Computed values

* trigonal Pb2Se2TeZn (P-3m1, No. 164), on the lattice of Pb2CdSe2Te: GGA-PBEsol lowest optical-branch frequency at the BZ center (negative for an imaginary mode) -45.54 cm^-1
* KCl (P63/mmc): GGA-PBEsol computed band gap 4.81 eV; vs measured: KCl (Fm-3m): band gap 8.1 eV (threshold of recombination-luminescence excitation)